How well do first-principles methods describe CuInW2O8 (C2/c)?

### Volume
| source | value | notes |
|---|---|---|
| measured | 11.68 Å³/atom | diffraction |
| AM05 | 11.61 Å³/atom | calculated |
| MACE-MPA-0 (machine-learned potential) | 12.33 Å³/atom | calculated |
| HSEsol | 11.43 Å³/atom | calculated |
| r2SCAN+D3(BJ)-ATM | 11.49 Å³/atom | calculated |
| DFT (PBE) | 12.02 Å³/atom | calculated |
| DFT (PBEsol) | 11.48 Å³/atom | calculated |
| DFT (r2SCAN) | 11.57 Å³/atom | calculated |
| SevenNet-0+D3(BJ) (machine-learned potential) | 11.94 Å³/atom | calculated |
| r2SCAN+D3(BJ) | 11.45 Å³/atom | calculated |
| PET-OMAD-S (machine-learned potential) | 11.53 Å³/atom | calculated |
| hybrid DFT (HSE06) | 11.84 Å³/atom | calculated |
| CHGNet 0.3.0 (machine-learned potential) | 12.33 Å³/atom | calculated |
| PET-OMat-S (machine-learned potential) | 12.23 Å³/atom | calculated |
| PET-MAD-S 1.6 (machine-learned potential) | 11.64 Å³/atom | calculated |